Calculated properties

AgAsF4 (Cmmm)
functional: DFT (PBEsol)
mean atomic volume: 15.6 Å³ per atom

MnCoB$_{2}$ (Pmn2$_{1}$), +0.8% [100] uniaxial strain
functional: DFT (PBE)
mean atomic volume: 8.1 Å³ per atom

SiGe (P-6m2), +1.6% uniaxial strain along [11-20]
functional: GFN1-xTB (tight binding)
mean atomic volume: 23.2 Å³ per atom

Sn5Si3 (P-43m)
functional: GFN1-xTB (tight binding)
mean atomic volume: 29.0 Å³ per atom

carbon dioxide (P6$_{2}$22)
functional: PBE+D3
mean atomic volume: 8.2 Å³ per atom
observed: CO2 (Pa-3): volume 14.82 Å³/atom (150 K, diffraction)

SnSi6Ge7 (R3), -0.8% biaxial strain in the (0001) plane
functional: GFN1-xTB (tight binding)
mean atomic volume: 23.4 Å³ per atom

dihafnium nitride (P4$_{2}$/mnm), +1% [001] uniaxial strain
functional: CHGNet 0.3.0 (machine-learned potential)
mean atomic volume: 15.6 Å³ per atom

MgS (P63mc), at 6 GPa
functional: CHGNet 0.3.0 (machine-learned potential)
mean atomic volume: 21.1 Å³ per atom
observed: MgS (Fm-3m) at ambient pressure: volume 17.61 Å³/atom (diffraction)

TaNBr (Cmmm), at 6 GPa
functional: DFT (r2SCAN)
mean atomic volume: 16.5 Å³ per atom

Zr3SiO8 (C2/m)
functional: rigid-ion Morse (force field)
mean atomic volume: 11.6 Å³ per atom

CaLa$_{2}$TiO$_{6}$ (P2$_{1}$/c), +0.75% [010] uniaxial strain
functional: DFT-LDA
mean atomic volume: 13.1 Å³ per atom

NiAs-type PtBi (P63/mmc), at 4.5 GPa
functional: PET-OMAD-S (machine-learned potential)
mean atomic volume: 21.8 Å³ per atom
observed: PtBi (P63/mmc) at ambient pressure: volume 22.13 Å³/atom (diffraction)

LiF$_{2}$H (R$\bar{3}$m), (0001) in-plane biaxial strain of +1%
functional: PBE+D3(BJ)
mean atomic volume: 8.7 Å³ per atom

CsCl-type LaZn (Pm$\bar{3}$m)
functional: PET-OMAD-S (machine-learned potential)
mean atomic volume: 24.9 Å³ per atom
observed: volume 26.37 Å³/atom (diffraction)

Sr$_{2}$TiPbO$_{6}$ (P4/mmm)
functional: SevenNet-l3i5 (machine-learned potential)
mean atomic volume: 14.0 Å³ per atom

FeSi-type manganese monosilicide
functional: DFT (PBE)
mean atomic volume: 11.5 Å³ per atom
observed: volume 11.84 Å³/atom (diffraction)

YScInN$_{3}$ (P3m1), (0001) in-plane biaxial strain of +3%
functional: DFT (PBE)
mean atomic volume: 13.6 Å³ per atom

tetragonal tungsten(VI) oxide (P4/nmm)
functional: DFT (PBE)
mean atomic volume: 14.3 Å³ per atom
observed: volume 13.83 Å³/atom (diffraction)

NiPdGe (P4/nmm)
functional: DFT (r2SCAN)
mean atomic volume: 13.5 Å³ per atom

Mn$_{5}$CuF$_{12}$ (Cmmm)
functional: PBE+U
mean atomic volume: 13.3 Å³ per atom

cubic cesium lead trichloride (Pm$\bar{3}$m)
functional: DFT (PBE)
mean atomic volume: 37.7 Å³ per atom
observed: volume 35.22 Å³/atom (diffraction)

Sr$_{2}$HfPbO$_{6}$ (P4/mmm)
functional: MACE-MPA-0+D3(BJ) (machine-learned potential)
mean atomic volume: 14.6 Å³ per atom

ordered Sn$_{0.125}$Ge$_{0.875}$ (P3m1)
functional: PET-OMAD-S (machine-learned potential)
mean atomic volume: 24.2 Å³ per atom

WSn$_{3}$S$_{8}$ (R$\bar{3}$m)
functional: PET-OMAD-S (machine-learned potential)
mean atomic volume: 23.1 Å³ per atom

TiSiN2O (Cc)
functional: DFT (r2SCAN)
mean atomic volume: 14.1 Å³ per atom

ScB$_{3}$N$_{4}$ (C2/m)
functional: vdW-DF2
mean atomic volume: 9.5 Å³ per atom

ordered ZnSe$_{0.25}$S$_{0.75}$ (P$\bar{4}$3m), at 10 GPa
functional: rSCAN
mean atomic volume: 18.2 Å³ per atom

YSc6InN8 (C2/m)
functional: DFT (PBEsol)
mean atomic volume: 11.8 Å³ per atom

GeSi7C8 (P3m1)
functional: DFT (r2SCAN)
mean atomic volume: 10.5 Å³ per atom

TiCoNi$_{2}$Al$_{2}$ (P3m1), (0001) in-plane biaxial strain of +1%
functional: WC
mean atomic volume: 12.3 Å³ per atom

RuSnBa2O6 (Fm-3m, #225)
functional: optB86b-vdW
mean atomic volume: 13.8 Å³ per atom

ordered Na$_{1.5}$Li$_{1.5}$Bi (P3m1)
functional: DFT (PBE)
mean atomic volume: 26.4 Å³ per atom